Computed values

Crystal & Space group & Case & Theory & Remark & Result & observed \\
\hline
LiHgS & I4/mmm & - & vdW-DF-cx & - & magnetization M 0.00 Bohr magnetons per atom & - \\
GeOsS & Pmn21 & - & r2SCAN, of the electrons alone, at long wavelengths & - & index of refraction 4.080; n_max − n_min 0.445 & - \\
HoCu3I6 & Pmn21 & - & r2SCAN & 4f moments left out & magnetization M 0.00 Bohr magnetons per atom & - \\
NbSe2Br2 & C2/m & - & Boltzmann equation in r2SCAN+rVV10 & - & κl,avg (300 K, phonon BTE, r2SCAN) 3.60 W/(m·K); lowest principal lattice thermal conductivity at room temperature from the phonon Boltzmann equation with r2SCAN force constants 0.80 W/(m·K); fractional contribution of intermode tunnelling to κph at room temperature from the phonon Boltzmann equation in r2SCAN 2 %; mean relative phonon linewidth at room temperature (dispersion-corrected r2SCAN) 1.5 %; ratio of the largest to the smallest principal lattice thermal conductivity at room temperature in r2SCAN with van der Waals interactions 7.6 & - \\
Cu2ZrCl6 (copper zirconium chloride) & P-1 & - & the Wannier-Mott model (on r2SCAN's masses and permittivity) & - & Wannier-Mott exciton binding energy 0.488 eV; exciton radius in the hydrogenic Wannier-Mott model 3.0 Å & - \\
BaSi2B2O8 & P-3 & - & r2SCAN & - & magnetization M 0.00 Bohr magnetons per atom & - \\
Sc5Al3 & P63/mcm & - & r2SCAN & - & electron group velocity at the Fermi surface 1.61 10⁵ m/s & - \\
epsilon-TiH2 & I4/mmm & - & phonons alone in PBEsol, at 300 K & - & 300 K mean free path of conduction electrons 7.7 nm & - \\
CeZr2O6 (cerium zirconium oxide) & Pca21 & - & r2SCAN & - & ΔEf -3.69 eV per atom & - \\
Sc3C2Cl & P-3m1 & temperature: 600, doping: 21 & a constant relaxation time in r2SCAN with spin-orbit coupling & - & Seebeck coefficient at 600 K and an electron concentration of 10²¹ cm⁻³ in the constant relaxation time approximation -85 μV/K; S (p-type, 10²¹ cm⁻³, 600 K, constant τ) 202 μV/K & - \\
SrPt3Si (strontium platinum silicide) & P4mm & - & r2SCAN & - & volume 18.8 Å³/atom & - \\
NaVO3 (sodium vanadium trioxide) & Pm & - & r2SCAN & - & bulk modulus B 63 GPa & - \\
Li2Ni2IrSi (lithium nickel iridium silicide) & P-3m1 & - & PBE & - & volume 11.2 Å³/atom & - \\
LiCa2C3H & P4/mbm & - & Pollmann-Büttner model on r2SCAN, with the ions' screening & - & Eb (direct exciton, electronic + ionic screening) 0.007 eV; exciton radius for the direct transition with phonon screening 27.7 Å & - \\
K4HCl2 & R-3m & - & r2SCAN+rVV10 & - & volume 33.6 Å³/atom & - \\
BaVO3F & Pnma & - & r2SCAN & - & frequency shift per unit pressure of the highest Gamma-point phonon 0.32 cm⁻¹ per GPa; mode Grüneisen parameter of the highest-frequency zone-center phonon 0.02; pressure coefficient of the highest-frequency Raman mode 0.32 cm⁻¹ per GPa; minimum Grüneisen parameter of zone-center modes above 50 cm⁻¹ -0.23; bulk modulus B under hydrostatic conditions 70 GPa & - \\
Pd-Pb compound PdPb2 & Fm-3m & wavelength: 633, thickness: 10 & PBE & - & C*ab 23; total solar absorptance of a smooth, flat surface 22 %; luminous transmittance T_lum at a film thickness of 10 nm 45 %; bandwidth of hyperbolic dispersion 0.00 eV & - \\
Ba2B3S6F & P-6 & - & HSE06 & - & magnetization M 0.00 Bohr magnetons per atom & - \\
Y2CuO2 (yttrium copper oxide) & I4/mmm & - & r2SCAN, from the optical spectrum & - & ħω_p (Drude) 3.87 eV & - \\
BaSe2 & I4/mcm & - & r2SCAN+rVV10 & - & electron effective mass 0.47 m_0 & - \\
Heusler ScCu2In & Fm-3m & - & PBEsol with the coupling to phonons & - & linear specific heat coefficient 4.91 mJ/(mol K²) & - \\
CaCd2Sb2 & P-3m1 & - & r2SCAN & - & volume 28.9 Å³/atom & volume = 28.44 Å³/atom (diffraction) \\
K3NbWO7 & Cmc21 & - & HSE06 & - & calculated lowest direct bandgap 3.19 eV & - \\
KLiBe2F6 (potassium lithium beryllium fluoride) & I4 & gap: HSE06, wavelength: 589, thickness: 500 & r2SCAN+rVV10 with independent particles and HSE06's gap, at 589 nm & - & refractive index at 589 nm (for photon energies below the direct gap) 1.31; refractive-index anisotropy Δn at 589 nm (when below the direct energy gap) 0.003 & - \\
ZrV2O7 (zirconium pyrovanadate) & R-3m & - & HSE06 & - & ΔEf -2.81 eV per atom & - \\
Mg-Ni-Zn compound MgNi2Zn & I4/mmm & - & r2SCAN & - & ΔEf -0.18 eV per atom & - \\
BaPdSb2 & Cmcm & - & r2SCAN+rVV10 & - & mass density 7.23 g/cm3; energy relative to competing phases -31 meV atom⁻¹; cohesive energy 3.98 eV per atom; electronic DOS g(EF) 0.29 per eV per atom & - \\
AuCrSe4 (gold chromium selenide) & P2/m & - & r2SCAN & - & maximum magnetic moment on an individual atom 2.92 μ_B; saturation magnetic polarisation Js 0.00 T; energy by which FM order is favored over the best competing order -25 meV per magnetic atom & - \\
RbB2F7 & Cm & - & r2SCAN & - & volume 16.0 Å³/atom & - \\
CeIrSi2 (cerium iridium silicide) & Cmcm & - & r2SCAN & - & magnetization M 0.00 Bohr magnetons per atom & - \\
GaAlGeO5 & Cc & - & r2SCAN & - & magnetization M 0.00 Bohr magnetons per atom & - \\
Ra2PbF6 (radium lead fluoride) & I4/mmm & - & r2SCAN+rVV10 & - & mass density 7.19 g/cm3; energy relative to competing phases 21 meV atom⁻¹; cohesive energy 4.89 eV per atom & - \\